rev-vdW-DF2 run on Li2CdGeS4 in Pmn21 finished: calculated Eg (direct) = 2.21 eV; vs observed: optical gap = 3.1 eV (at an unstated temperature, by diffuse reflectance)
r²SCAN run on cubic Heusler Ni2MnGa finished: net spin moment = 1.19 μB/atom; vs observed: saturation moment per atom = 1.04 μB
PBE0 run on MgCr2O4 in Cmcm (remark: in its own antiferromagnetic order) finished: net spin moment = 0.00 μB/atom
HSE06 run on BaCuTeF in P4/nmm, tetragonal finished: enthalpy of formation = -2.14 eV/atom